When Mo$_{2}$GaC MAX phase is calculated with DFT (PBEsol), the volume is 13.0 Å³/atom.
When tetragonal MnNi$_{6}$Zn [P4/mmm] is calculated with r2SCAN meta-GGA, the formation energy is -0.16 eV/atom.
We ran DFT (PBEsol) on KMnCl3 [Pm-3m] (-3% biaxial strain in the (111) plane) and found that its magnetic moment is 0.00 μB/atom.
When orthorhombic RhCu$_{2}$Al$_{4}$ [Cmmm] (+2% equibiaxial strain in (001), other strain components zero) is calculated with DFT-LDA, the density of states within about 0.2 eV of the Fermi level is 0.245 states/eV per atom.
We ran WC on hexagonal AuCu$_{5}$ [P$\bar{6}$2m] and found that its density of states within about 0.2 eV of the Fermi level is 0.314 states/eV per atom.
We ran PET-OMat-S (machine-learned potential) on IrNi2Cu2Al5 [P4mm] and found that its formation energy is -0.53 eV/atom.
When rhombohedral AgCu$_{2}$Sn$_{4}$ [R$\bar{3}$m] is calculated with r2SCAN meta-GGA, the bulk modulus is 74 GPa.
When monoclinic Mn$_{4}$OsGa [C2/m] is calculated with optPBE-vdW (remark: doubtful), the calculated band gap is 0.00 eV.
We ran DFT-LDA on monoclinic ScOI [C2/m] (-3% equibiaxial strain in (100), other strain components zero) and found that its electron effective mass is 1.49 m_e.
When orthorhombic Ru$_{4}$Co$_{2}$PdNi [Amm2] is calculated with r2SCAN meta-GGA (remark: doubtful), the volume is 12.8 Å³/atom.
When BaAgN [C2/c] is calculated with r2SCAN meta-GGA, the lattice constant a is 15.28 Å, the lattice constant b is 5.825 Å, the lattice constant c is 9.504 Å, the density is 6.300 g/cm³, the mean distance to the nearest neighbour is 2.323 Å and the β of the conventional cell is 104.3 °.
When tetragonal FeTi$_{2}$BiO$_{6}$ [I4mm] is calculated with r2SCAN meta-GGA, the density is 5.343 g/cm³, the mean distance to the nearest neighbour is 1.920 Å, the lattice constant a is 3.792 Å, the lattice constant c is 19.73 Å and the mean distance from the Fe site to its 5 nearest neighbours is 2.069 Å.
When hexagonal MgZrAu [P$\bar{6}$2m] is calculated with DFT (PBEsol) (remark: without LO-TO splitting), the highest zone-center phonon is 313 cm-1.
We ran r2SCAN+D3(BJ) on trigonal NbMo$_{3}$Se$_{6}$Te$_{2}$ [P3m1] (-0.8% biaxial strain parallel to (0001)) and found that its energy relative to the unstrained cell is 1.897 meV/atom and its mean in-plane stress, positive in tension is -1.630 GPa.
When Sn2Cd3Se2Te3 [R-3m] is calculated with DFT (PBEsol), the volume is 26.6 Å³/atom.
When orthorhombic C$_{7}$BrF$_{4}$N [Pna2$_{1}$] (pressure: 4 GPa) is calculated with HSE06+D3, the lattice constant a is 13.18 Å, the lattice constant b is 7.978 Å, the lattice constant c is 5.893 Å, the density is 2.723 g/cm³, the mean distance to the nearest neighbour is 1.349 Å and the shortest distance from Br to its first shell of neighbours is 1.842 Å. Measurements on C7BrF4N (Pna21) find a = 14.674, b = 8.28, c = 6.137 Å (180 K, X-ray diffraction, on the paper's own axes).
We ran r2SCAN meta-GGA on cubic Sr$_{2}$CdSeO$_{6}$ [Fm$\bar{3}$m] and found that its calculated band gap is 0.97 eV.
When La2Zn3Ag5 [C2] is calculated with r2SCAN meta-GGA, the formation energy is -0.22 eV/atom.
When SbBSe [R-3m] is calculated with DFT-LDA, the density of states within about 0.2 eV of the Fermi level is 0.142 states/eV per atom.
When rhombohedral Ba$_{4}$HfSn$_{2}$RuO$_{12}$ [R$\bar{3}$m] is calculated with HSEsol, the largest spin moment on one atom is 1.543 μB.
When Pd7PbP2 [I4/mmm] (+2.4% biaxial strain in the (001) plane, other dimensions held) is calculated with WC (remark: doubtful), the density of states within about 0.2 eV of the Fermi level is 0.499 states/eV per atom.
When tetragonal ZrMn$_{2}$Zn$_{3}$ [P4/mmm] (-2% biaxial strain parallel to (001)) is calculated with DFT (PBEsol), the volume is 14.5 Å³/atom.
When Ba4MnCuSi6 [Fmm2] is calculated with AM05 (remark: not the ground state), the magnetic moment is 0.30 μB/atom.
We ran HSE06 hybrid DFT on trigonal Au$_{5}$Ag$_{4}$Bi [P3m1] (at the lattice parameters of Au$_{5}$In$_{4}$Bi) and found that its density of states within about 0.2 eV of the Fermi level is 0.320 states/eV per atom.